Calculated properties

| compound | symmetry | system | method | remark | cell volume per atom [Å3/atom] | observed |
|---|---|---|---|---|---|---|
| Y2OS2 | P21/c | - | r²SCAN | - | 19.3 | volume = 19.20 Å³/atom (293 K, diffraction) |
| MoTe2 | P63mc | - | r2SCAN+rVV10 | - | 26.1 | MoTe2 (P63/mmc): volume = 24.96 Å³/atom (diffraction) |
| Ga1.75Sb0.25O3 | C2/m | random alloy | r²SCAN | The cell didn't keep the structure that is given, since its atoms moved up to 1.1 Å from their sites, so its values are those of a distorted form | 11.1 | - |
| Ag3In(PO4)2 | C2/m | - | r²SCAN | - | 12.6 | - |
| beta-InSe | - | - | r2SCAN+rVV10 | - | 29.6 | - |
| Ruddlesden–Popper Sr4Ti3O10 | - | - | r²SCAN | - | 12.6 | - |
| Mo0.938Cr0.062Te2 | P63/mmc | random alloy | r2SCAN+rVV10 | - | 25.7 | - |
| Ge0.929Zr0.071O2 | P42/mnm | random alloy | r²SCAN | - | 9.6 | - |
| NiIrO4 | Cmmm | - | r2SCAN+U | - | 10.4 | - |
| Cr3.75Ta1.25Si3 | I4/mcm | random alloy | r²SCAN | - | 13.4 | - |
| Sc5TiCu6 | Immm | - | r²SCAN | - | 16.5 | - |
| LuNixCo1−xO3 (x = 0.25) | Pnma | chemically disordered alloy | r2SCAN+U | - | 10.1 | - |
| Ta4MoC4 | I4/m | - | r²SCAN | - | 11.9 | - |
| Lu0.7Bi1.3Sn2O7 | Fd-3m | random alloy | r²SCAN | The cell didn't keep the structure that is given, since the atoms of one kind of site moved 0.27 Å together, so its values are those of a distorted form | 13.4 | - |
| AgNb2Se4S2 | C2/m | - | r2SCAN+rVV10 | - | 21.7 | - |
| GeP | P-3m1 | - | r2SCAN+rVV10 | - | 21.8 | GeP (C2/m): volume = 20.75 Å³/atom (90 K, diffraction) |
| RbIn2PaBr8 | P2/m | - | r2SCAN+rVV10 | - | 37.5 | - |
| CuPt-ordered GaAs0.5P0.5 | R3m | - | r²SCAN | - | 21.5 | - |
| V1.5Sb0.5O5 | C2/c | random alloy | r²SCAN | - | 10.6 | - |
| cubic SrMoO3 | - | - | r²SCAN | - | 12.7 | - |
| VxMn1−xO2 (x = 0.25) | Pnma | chemically disordered alloy | r2SCAN+U | - | 10.2 | - |
| ordered Hf0.5Zr0.5O2 | Cmmm | - | r²SCAN | - | 12.7 | - |
| CdxMg1−xSe (x = 0.371) | F-43m | chemically disordered alloy | r2SCAN+rVV10 | - | 26.9 | - |
| PtxPo1−xS2 (x = 0.743) | P-3m1 | chemically disordered alloy | r2SCAN+rVV10 | - | 21.0 | - |
| YNi4In | F-43m | - | r²SCAN | - | 14.2 | - |
| W(S1−xOx)2 (x = 0.064) | R3m | chemically disordered alloy | r2SCAN+rVV10 | - | 17.9 | - |
| MnH10C8O12 | P-1 | - | r2SCAN+U+rVV10 | - | 9.2 | volume = 9.78 Å³/atom (298 K, diffraction) |
| α-Ga2O3 | R-3c | - | r²SCAN | - | 9.6 | Ga2O3 (C2/m): volume = 10.44 Å³/atom (273 K, diffraction) |
| ScTi4N5 | Immm | - | r²SCAN | - | 9.8 | - |
| SbOF | Pnma | - | r2SCAN+rVV10 | - | 14.4 | volume = 16.62 Å³/atom (diffraction) |
| AgIn0.733Rh0.267O2 | R-3m | random alloy | r²SCAN | - | 14.2 | - |
| Zr0.5Sc0.5Ge2 | Cmcm | random alloy | r²SCAN | - | 18.3 | - |